Formula; Symmetry; Method; Calculated bandgap energy [eV]; experimental value
AgF₆KPt; P3m1; HSE06 hybrid DFT; 4.50; -
CaSeO₄·2H₂O; C2/c; r2SCAN+rVV10; 4.96; -
CsP3O8; P1; DD-r2SCANH with spin-orbit coupling; 9.70; -
F₄PdRa; Cmc2₁; r2SCAN meta-GGA; 1.94; -
double perovskite Ba₂FeO₆W; Fm3̄m; HSE06 hybrid DFT; 1.99; -
Cu₂MnSiTe₄; Pmn2₁; r2SCAN meta-GGA; 0.73; -
demicheleite-(I) (bismuth sulfoiodide); -; rev-vdW-DF2; 1.64; band gap 1.56 eV (experimental value quoted from Springer Materials)
GdNb3WC5; R3m; r2SCAN meta-GGA; 0.00; -
F₆LiNaPb₂; R3; HSE06 hybrid DFT; 5.78; -
BCRe₄; P6̄m2; r2SCAN meta-GGA; 0.00; -
FeGeSiY; Cmcm; r2SCAN meta-GGA; 0.00; -
BiLa₄Si₂; Cc; r2SCAN meta-GGA; 0.00; -